First-principles data

Cs4I3Cl (Im-3m) / GGA-PBEsol / calculated density: 4.549 g/cc / mean nearest-neighbour (NN) spacing: 3.830 angstrom / lattice constant a: 8.845 angstrom / average distance between Cl and its 8 nearest neighbours: 3.830 angstrom / average distance between I and its 8 nearest neighbours: 3.830 angstrom
Ga2NP (R3m) / GGA-PBEsol / calculated density: 4.926 g/cc / mean nearest-neighbour (NN) spacing: 2.064 angstrom / lattice constant a: 3.510 angstrom / lattice constant c: 17.48 angstrom / average first-shell bond length around the Ga site: 2.063 angstrom
LuTl3 (Pm-3m) / GGA-PBEsol / calculated density: 13.07 g/cc / mean nearest-neighbour (NN) spacing: 3.284 angstrom / lattice constant a: 4.644 angstrom / average distance from the Lu site to its 12 nearest neighbors: 3.284 angstrom [experimental value: a = 4.638 Å (diffraction)]
TlGaSe2 (I4/mcm) / GGA-PBEsol / calculated density: 7.100 g/cc / mean nearest-neighbour (NN) spacing: 2.630 angstrom / lattice constant a: 7.952 angstrom / lattice constant c: 6.391 angstrom / average distance between Ga and its 4 nearest neighbours: 2.441 angstrom [experimental value: density 6.72 g/cm³ (TlSe type, high-pressure form II, directly measured density), a = 8.053, c = 6.417 Å (diffraction)]
pyrite-type RuS2 (Pa-3) / GGA-PBEsol / calculated density: 6.317 g/cc / mean nearest-neighbour (NN) spacing: 2.242 angstrom / lattice constant a: 5.580 angstrom / average distance from the Ru site to its 6 nearest neighbors: 2.335 angstrom [experimental value: density 6.14 g/cm³ (C2 type), a = 5.611 Å (pyrite)]
Hf4Ni4Sn3Ge (P-43m) / GGA-PBEsol / calculated density: 10.72 g/cc / mean nearest-neighbour (NN) spacing: 2.570 angstrom / lattice constant a: 5.975 angstrom / average distance between Sn and its 4 nearest neighbours: 2.605 angstrom / average distance between Ge and its 4 nearest neighbours: 2.535 angstrom
KAg3Br4 (Pm-3m) / GGA-PBEsol / calculated density: 5.636 g/cc / mean nearest-neighbour (NN) spacing: 2.929 angstrom / lattice constant a: 5.858 angstrom / average distance between Ag and its 6 nearest neighbours: 2.929 angstrom / average distance between K and its 6 nearest neighbours: 2.929 angstrom
NiCl (Fm-3m) / GGA-PBEsol / calculated density: 5.475 g/cc / mean nearest-neighbour (NN) spacing: 2.426 angstrom / lattice constant a: 4.852 angstrom / average distance from the Cl site to its 6 nearest neighbors: 2.426 angstrom
zinc-blende SiC, +1% [110] uniaxial strain / GGA-PBEsol / calculated density: 3.200 g/cc / mean nearest-neighbour (NN) spacing: 1.887 angstrom / shortest bond length from C to its first coordination sphere: 1.887 angstrom / maximum first-shell C–neighbour separation r_max: 1.894 angstrom / avg. transverse strain ε_T: -0.158 % [experimental value: unstrained SiC (β (3C), F-43m): density 3.21 g/cm³ (293 K)]
MoWC (Pmn21) / GGA-PBEsol / calculated density: 13.20 g/cc / mean nearest-neighbour (NN) spacing: 2.096 angstrom / lattice constant a: 3.003 angstrom / unit-cell edge length b: 5.218 angstrom / lattice constant c: 4.684 angstrom / average distance from the Mo site to its 3 nearest neighbors: 2.101 angstrom
Sr4Te3S (Pm-3m) / GGA-PBEsol / calculated density: 4.668 g/cc / mean nearest-neighbour (NN) spacing: 3.241 angstrom / lattice constant a: 6.481 angstrom / average distance between S and its 6 nearest neighbours: 3.241 angstrom / average distance between Te and its 6 nearest neighbours: 3.241 angstrom
AgPt (P4/mmm) / GGA-PBEsol / calculated density: 16.01 g/cc / mean nearest-neighbour (NN) spacing: 2.750 angstrom / average distance between Pt and its 12 nearest neighbours: 2.814 angstrom / average distance between Ag and its 12 nearest neighbours: 2.814 angstrom
Cd3S2Se (I-4m2) / GGA-PBEsol / calculated density: 5.130 g/cc / mean nearest-neighbour (NN) spacing: 2.549 angstrom / lattice constant a: 4.187 angstrom / lattice constant c: 17.73 angstrom / average distance from the Cd site to its 4 nearest neighbors: 2.563 angstrom
SnZrSe4 (I-4) / GGA-PBEsol / calculated density: 4.793 g/cc / mean nearest-neighbour (NN) spacing: 2.541 angstrom / lattice constant a: 5.777 angstrom / lattice constant c: 10.92 angstrom / average distance from the Zr site to its 4 nearest neighbors: 2.539 angstrom
HfNb2N3 (I4/mmm) / GGA-PBEsol / calculated density: 10.35 g/cc / mean nearest-neighbour (NN) spacing: 2.173 angstrom / lattice constant a: 3.123 angstrom / lattice constant c: 13.37 angstrom / average distance from the Nb site to its 6 nearest neighbors: 2.229 angstrom
bcc K / GGA-PBEsol / calculated density: 0.918 g/cc [experimental value: density 0.87 g/cm³ (bcc, 293 K)]
LaZn (Pm-3m), ε_biax = -0.5% in the (110) plane / GGA-PBEsol / calculated density: 6.802 g/cc / mean nearest-neighbour (NN) spacing: 3.179 angstrom / shortest bond length from Zn to its first coordination sphere: 3.179 angstrom / maximum first-shell Zn–neighbour separation r_max: 3.196 angstrom / (110) out-of-plane strain: 0.312 %
zinc-blende CdS (F-43m), ε_biax = +4.5% in the (001) plane / GGA-PBEsol / calculated density: 4.765 g/cc / mean nearest-neighbour (NN) spacing: 2.546 angstrom / shortest bond length from Cd to its first coordination sphere: 2.546 angstrom / maximum first-shell Cd–neighbour separation r_max: 2.546 angstrom / (001) out-of-plane strain: -7.072 % [experimental value: unstrained CdS (zincblende, F-43m): density 4.87 g/cm³ (300 K)]
NbTaW2 (P4/mmm) / GGA-PBEsol / calculated density: 16.19 g/cc / mean nearest-neighbour (NN) spacing: 2.775 angstrom / lattice constant a: 4.534 angstrom / lattice constant c: 3.200 angstrom / average distance from the Nb site to its 8 nearest neighbors: 2.775 angstrom
Zn2SiO4 (Fd-3m) / GGA-PBEsol / calculated density: 5.446 g/cc / mean nearest-neighbour (NN) spacing: 1.792 angstrom / lattice constant a: 8.161 angstrom / average distance from the Zn site to its 6 nearest neighbors: 2.098 angstrom [experimental value: Zn2SiO4 (willemite, R-3): density 4 g/cm³ (specific gravity)]
LaRuSi3 (I4mm) / GGA-PBEsol / calculated density: 6.082 g/cc / mean nearest-neighbour (NN) spacing: 2.503 angstrom / lattice constant a: 4.225 angstrom / lattice constant c: 9.919 angstrom / average distance from the Ru site to its 5 nearest neighbors: 2.358 angstrom [experimental value: a = 4.26, c = 9.938 Å (tetragonal BaNiSn3 type, powder X-ray diffraction)]
InGa3Sb4 (P-43m) / GGA-PBEsol / calculated density: 5.602 g/cc / mean nearest-neighbour (NN) spacing: 2.679 angstrom / lattice constant a: 6.218 angstrom / average distance between Ga and its 4 nearest neighbours: 2.664 angstrom / average distance between In and its 4 nearest neighbours: 2.781 angstrom
ScGa2AlN4 (Cmmm) / GGA-PBEsol / calculated density: 5.781 g/cc / mean nearest-neighbour (NN) spacing: 2.080 angstrom / lattice constant a: 6.016 angstrom / unit-cell edge length b: 8.462 angstrom / lattice constant c: 3.018 angstrom / average distance from the Ga site to its 6 nearest neighbors: 2.127 angstrom
Ir3Si (Pm-3m) / GGA-PBEsol / calculated density: 18.43 g/cc / mean nearest-neighbour (NN) spacing: 2.681 angstrom / lattice constant a: 3.791 angstrom / average distance from the Ir site to its 12 nearest neighbors: 2.681 angstrom [experimental value: Ir3Si (I4/mcm): density 18.511 g/cm³ (X-ray)]